- rocksalt PbTe: PET-MAD-S 1.6 (machine-learned potential) atomic volume 35.1 A^3/atom; vs experimental value: volume 33.61 Å³/atom (298 K, diffraction)